{"compound": "filled skutterudite LaRu₄Sb₁₂", "method": "revTPSS", "volume [A^3/atom]": 23.5}
{"compound": "Fr₂CoCl₆", "space_group": "Fm3̄m, #225", "method": "r2SCAN+U+rVV10", "volume [A^3/atom]": 29.9}
{"compound": "filled skutterudite LaOs₄Sb₁₂", "method": "revTPSS", "volume [A^3/atom]": 23.7}
{"compound": "BaF", "space_group": "I-43m", "method": "r2SCAN", "volume [A^3/atom]": 34.3}
{"compound": "rock-salt SmS", "space_group": "Fm-3m", "system": "4f electrons in the valence", "observed": "volume 23.15 Å³/atom (diffraction)", "method": "r2SCAN+U", "volume [A^3/atom]": 27.0}
{"compound": "Sr₅Bi₂As", "space_group": "Pnma, #62", "method": "r2SCAN+rVV10", "volume [A^3/atom]": 35.7}
{"compound": "LaYCo", "space_group": "Immm, #71", "method": "r2SCAN", "volume [A^3/atom]": 27.2}
{"compound": "CaLaAg", "space_group": "I4mm", "method": "r2SCAN", "volume [A^3/atom]": 31.6}
{"compound": "Fe₅Al₄Si", "space_group": "P4/mmm, #123", "method": "r2SCAN", "volume [A^3/atom]": 12.1}
{"compound": "Rb₂KNp₂O₇", "space_group": "P2₁, #4", "method": "r2SCAN", "volume [A^3/atom]": 17.4}
{"compound": "Zr₄PtSi", "space_group": "P4/mcc, #124", "method": "r2SCAN", "volume [A^3/atom]": 19.9}
{"compound": "(O₂)RhF₆", "space_group": "P1̄, #2", "observed": "volume 12.90 Å³/atom (diffraction)", "method": "r2SCAN+rVV10", "volume [A^3/atom]": 13.2}
{"compound": "FrPoF6", "space_group": "R-3m", "method": "r2SCAN", "volume [A^3/atom]": 21.2}
{"compound": "La6AgGa", "space_group": "I4/mmm", "method": "r2SCAN", "volume [A^3/atom]": 33.1}
{"compound": "La₂Sc₂Ge₂N", "space_group": "I4/mmm, #139", "method": "r2SCAN", "volume [A^3/atom]": 22.1}
{"compound": "VCrFeGa", "space_group": "F-43m", "method": "r2SCAN", "volume [A^3/atom]": 13.1}